Simulation summary

At the r2SCAN+D3(BJ) level, a (001)-oriented Ba2HfO4 surface (space group I4/mmm, tetragonal) (slab thickness = 20.0 Å) shows a VBM depth below vacuum of 3.84 eV. At the HSE06 level, a (001)-oriented Ca2FeN2 surface (space group C2/m, monoclinic) (slab thickness = 22.5 Å) (remark: not the ground state; doubtful) shows a VBM depth below vacuum of 2.10 eV. According to HSE06, a (11-20)-oriented CdInAsS surface (space group R3m, rhombohedral) (slab thickness = 10.6 Å) has a VBM depth below vacuum of 5.74 eV. At the PBEsol+D3 level, a (010)-oriented Ca2SnSe4 surface (space group Pbam, orthorhombic) (slab thickness = 17.5 Å) shows a VBM depth below vacuum of 5.15 eV. According to HSE12s, the (11-20) surface of RbLiPdF6 (space group P312) (7.9 Å film) has a VBM depth below vacuum of 8.45 eV. According to r2SCAN+rVV10, a (11-20)-oriented BaFeO6I surface (space group P312, trigonal) (slab thickness = 7.9 Å) (remark: not the ground state) has a VBM depth below vacuum of 6.20 eV. At the r²SCAN level, a (11-20)-oriented Sc2SiSe surface (space group R-3m, rhombohedral) (slab thickness = 3.8 Å) shows a VBM depth below vacuum of 4.48 eV. According to LDA, a thin (010)-oriented layer of CuGeSiP3 (thickness t ≈ 8 Å (ordered-cell indices), As substitution at the outermost P sites) has a VBM depth below vacuum of 5.19 eV. According to HSE06, a (101)-oriented SnGeSe4 surface (space group P-42c, tetragonal) (slab thickness = 15.1 Å) has a VBM depth below vacuum of 5.75 eV. When Ge2SSe (alloy, Pnma) is measured, the ionisation energy is 5.6 eV (XPS). At the LDA level, a two-dimensional structure of Ge2SSe (space group Pmc21, orthorhombic) (2-layer) (remark: doubtful) shows a VBM depth below vacuum of 4.72 eV. At the rVV10 level, a two-dimensional structure of TaWReS6 (space group Cm, monoclinic) (number of layers: 1) shows a VBM depth below vacuum of 5.81 eV. According to rVV10, a sheet of Ti2TeSe6 (space group C2/m) (2 layers) has a VBM depth below vacuum of 5.52 eV. According to HSE06, a (010)-oriented La6PtSe5 surface (space group C2/m, monoclinic) (slab thickness = 6.4 Å) (remark: doubtful: this k-mesh is coarse for a metal) has a VBM depth below vacuum of 2.82 eV. At the r2SCAN+D4 level, a (001)-oriented LiGaSi2O6 clinopyroxene surface (space group C2/c, monoclinic) (slab thickness = 9.9 Å) shows a VBM depth below vacuum of 6.58 eV. At the PBEsol level, a (010)-oriented KSnH surface (space group P21/m, monoclinic) (slab thickness = 9.2 Å) shows a VBM depth below vacuum of 3.09 eV. At the PBEsol level, a (110)-oriented Ba2CdAsBi surface (space group Cmc21, orthorhombic) (slab thickness = 13.7 Å) shows a VBM depth below vacuum of 2.67 eV.